Calculated properties

When Cu₂CrGaO₄ (copper chromium gallium oxide) (C2/m, #12) is calculated with r²SCAN+rVV10, the calculated largest energy gap near the Fermi level is 1.623 eV and the calculated HOMO-LUMO energy gap ΔE_HL is 1.623 eV. Experiment gives CuGa0.5Cr0.5O2 (alloy, rhombohedral delafossite, R-3m) an optical gap of 3.2 eV (film, 10 K, UV-Vis transmittance).
We ran HSE on TlInBr₃ (thallium indium bromide) (R3, #146) and found that its calculated largest energy gap near the Fermi level is 2.005 eV and its calculated HOMO-LUMO energy gap ΔE_HL is 2.005 eV.